DFT results

According to rVV10, Br5 I1 Li2 Te1 in Cm (-1% uniaxial strain parallel to [100]) has a V/N of 28.9 Å³/atom.

At the LAK level, ordered Si₀.₅Sn₀.₂₅Ge₀.₂₅ in Cc (+2% uniaxial strain parallel to [001]) shows a V/N of 25.2 Å³/atom.

At the SevenNet-l3i5 (machine-learned potential) level, As2 Ga3 In3 Sb4 in P3m1 shows a V/N of 31.0 Å³/atom.

At the AM05 level, cadmium zinc telluride (CdZn₅Te₆) in P4̄m2 shows a V/N of 30.2 Å³/atom.

At the DFT-PBEsol level, ordered MoGe₀.₅Si₁.₅ in C2 shows a V/N of 13.6 Å³/atom.

According to DFT (LDA), IrCu2Al4 in Cmmm has a V/N of 13.9 Å³/atom.

According to optB88-vdW, lanthanum bromide (LaBr₂) in R3m (under biaxial strain of +1.2% in the (0001) plane) has a V/N of 34.1 Å³/atom. As measured, unstrained LaBr2 (P63/mmc) has a volume of 33.71 Å³/atom (diffraction).

According to DFT-PBEsol, thallium rubidium selenide (TlRbSe) in F4̄3m has a V/N of 37.7 Å³/atom.